{"compound": "SnLa2CaO6", "space_group": "R-3, rhombohedral", "system": "Nb replacing Sn (Nb_Sn), 1/4 substitution", "method": "r²SCAN", "theoretical maximum gap around the Fermi energy [eV]": 3.187, "theoretical HOMO-LUMO gap [eV]": 1.040}
{"compound": "Ga3BP4", "space_group": "P-4m2, tetragonal", "system": "Sn replacing Ga (Sn_Ga) (site 2 of 2), 1/12 substitution", "method": "HSE", "remark": "doubtful", "theoretical maximum gap around the Fermi energy [eV]": 1.370, "total spin magnetic moment of the cell [μ_B]": 0.000, "highest spin moment of any atom [μ_B]": 0.000}
{"compound": "cubic SnO2", "space_group": "Pa-3, cubic", "method": "PBEsol+U", "theoretical maximum gap around the Fermi energy [eV]": 0.917, "theoretical HOMO-LUMO gap [eV]": 0.917, "measured": "SnO2 (phase not stated): band gap = 3.6 eV (bulk, approximate)"}
{"compound": "stishovite (SiO2)", "space_group": "P42/mnm", "system": "Se substituting for Si, 25% Se", "method": "HISS", "theoretical maximum gap around the Fermi energy [eV]": 3.692, "theoretical HOMO-LUMO gap [eV]": 3.692, "measured": "undoped SiO2 (P42/mnm): optical gap = 8.75 eV (single crystal, 290 K, optical absorption threshold)"}
{"compound": "Zn4CdMg2O7", "space_group": "Cm, monoclinic", "method": "HSE", "theoretical maximum gap around the Fermi energy [eV]": 2.679, "theoretical HOMO-LUMO gap [eV]": 2.679}
{"compound": "ferroelectric NbLiO3", "space_group": "R3c, rhombohedral", "system": "Pt replacing Nb (Pt_Nb), 1/8 substitution", "method": "r²SCAN", "theoretical maximum gap around the Fermi energy [eV]": 1.879, "theoretical HOMO-LUMO gap [eV]": 0.000, "measured": "undoped NbLiO3 (R3c): optical gap = 3.72 eV (single crystal, nominally pure, congruent composition (Li-deficient), optical transmission edge)"}
{"compound": "LiScPtGe", "space_group": "F-43m", "system": "Si substituting for Ge, 1 in 8", "method": "r²SCAN0", "theoretical maximum gap around the Fermi energy [eV]": 2.215, "theoretical HOMO-LUMO gap [eV]": 2.215}
{"compound": "Sb2Se2Te", "space_group": "R-3m, rhombohedral", "system": "S replacing Se (S_Se), 1/14 substitution", "method": "r²SCAN+D3(BJ)", "theoretical maximum gap around the Fermi energy [eV]": 0.544, "theoretical HOMO-LUMO gap [eV]": 0.544}
{"compound": "AgY3Ca3S8", "space_group": "R-3m, rhombohedral", "method": "HSE", "theoretical maximum gap around the Fermi energy [eV]": 1.103, "theoretical HOMO-LUMO gap [eV]": 1.103}
{"compound": "CdCaPH", "space_group": "P6_3mc, hexagonal", "system": "Sc replacing Ca (Sc_Ca), 1/8 substitution", "method": "MS-B86bl", "theoretical maximum gap around the Fermi energy [eV]": 1.269, "theoretical HOMO-LUMO gap [eV]": 0.000}
{"compound": "CdZn3S3Se", "space_group": "P3m1", "method": "r²SCAN", "theoretical maximum gap around the Fermi energy [eV]": 1.259, "theoretical HOMO-LUMO gap [eV]": 1.259}
{"compound": "GaAcF6", "space_group": "R-3m, rhombohedral", "system": "neutral F self-interstitial (F_i), 24-atom simulation cell", "method": "revPBE0", "theoretical maximum gap around the Fermi energy [eV]": 5.909, "theoretical HOMO-LUMO gap [eV]": 3.078, "total spin magnetic moment of the cell [μ_B]": 1, "highest spin moment of any atom [μ_B]": 0.579}